Simulation summary

In the lab, Sn2P2Se6 (P21/c) shows a band gap of 1.73 eV (single crystal). Calculations on Sn2P2Se6 (P21/c) with vdW-DF-cx yield a computed least direct gap of 1.32 eV.

With DD-r2SCANH with spin-orbit coupling, we obtain for SbSeI (Pnma) (geometry optimized at the r²SCAN+rVV10 level) a computed least direct gap of 1.97 eV.

With PBE0, we obtain for Na₃VB₆O₁₃ (P2₁2₁2₁) (remark: it relaxed far from the starting structure) a computed least direct gap of 6.18 eV.

With HLE17, we obtain for rhombohedral AgTaO₃ (R3c) (r2SCAN-optimized structure) a computed least direct gap of 2.34 eV.

Calculations on α-InCl (P2₁3) with vdW-DF-cx yield a computed least direct gap of 2.00 eV.

Measurements on CaAlSiN3 (Cmc21) find an optical gap of 5.3 eV (powder, absorption edge, approximate, diffuse reflection). Calculations on CaAlSiN₃ (Cc) (r2SCAN-optimized structure) with r2SCANh yield a computed least direct gap of 4.62 eV.

With r2SCANh, we obtain for TmPO4 (I41/amd) (remark: 4f levels left out) a computed least direct gap of 7.99 eV.

Experiment gives MgNb2O6 (Pbcn) an optical gap of 4.2 eV (single crystal, 15 K, optical absorption edge). Calculations on columbite MgNb₂O₆ with revPBE yield a computed least direct gap of 3.65 eV.